Simulation summary

1. ordered PbSn2S1.5Se1.5 in #156, substitutional Al impurity at the Sn site (Al_Sn) (site 4 of 4), 1 in 12: AM05 theoretical widest gap near the Fermi level 0.271 eV, theoretical gap between filled and empty levels 0.000 eV
2. B3Si in #74, neutral Si vacancy defect (v_Si) (site 2 of 2), 32-atom cell: GGA-PBEsol theoretical widest gap near the Fermi level 0.389 eV, theoretical gap between filled and empty levels 0.389 eV; vs measured: undoped B3Si (Imma): band gap 2.0 eV (diffuse reflectance)
3. Ga6P5Sb in #8, substitutional Cd impurity at the Ga site (Cd_Ga) (site 1 of 4), 1 in 18: HSE theoretical widest gap near the Fermi level 1.035 eV, theoretical gap between filled and empty levels 0.000 eV
4. CsFeF4 in P4/nmm: r²SCAN (remark: not the ground state) theoretical widest gap near the Fermi level 1.268 eV
5. Al2In4P5As in #8, substitutional N impurity at the P site (N_P) (site 3 of 5), 1 in 15: GGA-PBEsol (remark: doubtful: the cell isn't fully relaxed) theoretical widest gap near the Fermi level 0.716 eV, theoretical gap between filled and empty levels 0.716 eV
6. modified spinel Mg2SiO4: DD-r2SCANH theoretical widest gap near the Fermi level 8.817 eV, theoretical gap between filled and empty levels 8.817 eV; vs measured: Mg2SiO4 (forsterite, Pnma): band gap 8.8 eV (298 K, approximate value)
7. NbBiO4 in #2, substitutional Pt impurity at the Bi site (Pt_Bi) (7-fold site), 12.5% Pt: r²SCAN theoretical widest gap near the Fermi level 2.095 eV, theoretical gap between filled and empty levels 0.513 eV; vs measured: NbBiO4 (P-1): optical gap 3.36 eV (at an unstated temperature, by diffuse reflectance, on a polycrystal)
8. wolframite-type VInO4, substitutional As impurity at the O site (As_O) (2-fold site), 1 in 16: r2SCAN+rVV10 (remark: doubtful) theoretical widest gap near the Fermi level 0.734 eV
9. delafossite GaCuO2 in #166, substitutional Hg impurity at the Ga site (Hg_Ga), 25% Hg: r²SCAN (remark: doubtful: the moment doesn't fit the electron count, so bands are partly filled on this k-mesh) theoretical widest gap near the Fermi level 0.769 eV, theoretical gap between filled and empty levels 0.000 eV; vs measured: undoped GaCuO2 (R-3m): band gap 2.55 eV (powder, optical absorption)
10. LiOH in P4/nmm: DSH theoretical widest gap near the Fermi level 9.354 eV, theoretical gap between filled and empty levels 9.354 eV
11. Zn2CdO3 in #9, substitutional S impurity at the O site (S_O) (site 1 of 3), 1 in 18: HSE theoretical widest gap near the Fermi level 1.657 eV, theoretical gap between filled and empty levels 1.657 eV
12. LiSeAsS in #6, neutral antisite As on the Se sublattice (As_Se), 48-atom cell: mBEEF theoretical widest gap near the Fermi level 0.418 eV, theoretical gap between filled and empty levels 0.000 eV
13. Sc3In2GaN6 in P-3m1: DD-RSH-CAM theoretical widest gap near the Fermi level 1.916 eV, theoretical gap between filled and empty levels 1.916 eV
14. rock-salt KCl in Fm-3m: HSE theoretical widest gap near the Fermi level 6.439 eV, theoretical gap between filled and empty levels 6.439 eV; vs measured: band gap 8.5 eV (NaCl type)
15. FeRb3O3 in #12, substitutional N impurity at the O site (N_O) (5-fold site), 1 in 12: B3LYP theoretical widest gap near the Fermi level 2.158 eV, theoretical gap between filled and empty levels 2.158 eV, net spin moment of the cell 1 μB, largest spin moment on one atom 3.790 μB
16. rhombohedral BN, substitutional Si impurity at the N site (Si_N), 1 in 32: r2SCAN+rVV10 theoretical widest gap near the Fermi level 1.847 eV, theoretical gap between filled and empty levels 1.270 eV; vs measured: undoped BN (3-layer polytype, R3m): optical gap 5.95 eV (8 K, micro-photoluminescence)